tetragonal CsAuI3 (I4/mmm): calculated and measured properties

### Lattice constant a
| source | value | notes |
|---|---|---|
| experiment | 8.285 Å | tetragonal distorted perovskite, single crystal, 298 K, single-crystal X-ray diffraction |
| experiment | 8.284 Å | 297 K, diffraction |
| PBE | 8.465 Å | calculated |
| r2SCAN | 8.362 Å | calculated |

### Band gap
| source | value | notes |
|---|---|---|
| experiment | 1.06 eV | powder, optical absorption edge |
| rSCAN | 0.76 eV | calculated |
| PBE0@PBE | 1.70 eV | calculated |
| PBEsol | 0.70 eV | calculated |
| r2SCAN | 0.79 eV | calculated |
| HSE06@PBE | 1.14 eV | calculated |
| revPBE | 0.71 eV | calculated |
| PBEsol+D3 | 0.73 eV | calculated |
| r2SCAN+D4 | 0.81 eV | calculated |
| WC | 0.72 eV | calculated |
| PBE | 0.78 eV | calculated |
| HSE06 | 1.06 eV | calculated |
| PBE+D3(BJ) | 0.70 eV | calculated |
| SCAN | 0.82 eV | calculated |
| LDA | 0.00 eV | calculated |

### Volume
| source | value | notes |
|---|---|---|
| experiment | 41.49 Å³/atom | 297 K, diffraction |
| MACE-MPA-0+D3(BJ) (machine-learned potential) | 41.48 Å³/atom | calculated |
| PET-MAD-S 1.6 (machine-learned potential) | 41.63 Å³/atom | calculated |
| r2SCAN | 42.8 Å³/atom | calculated |
| HSE06 | 44.63 Å³/atom | calculated |
| PET-OMat-S (machine-learned potential) | 45.17 Å³/atom | calculated |
| SevenNet-l3i5 (machine-learned potential) | 44.35 Å³/atom | calculated |
| LDA | 35.82 Å³/atom | calculated |
| PBE | 44.84 Å³/atom | calculated |
| MACE-MPA-0 (machine-learned potential) | 45.66 Å³/atom | calculated |
| PBEsol | 39.33 Å³/atom | calculated |

### Lattice constant c
| source | value | notes |
|---|---|---|
| experiment | 12.085 Å | tetragonal distorted perovskite, single crystal, 298 K, single-crystal X-ray diffraction |
| PBE | 12.51 Å | calculated |
| r2SCAN | 12.26 Å | calculated |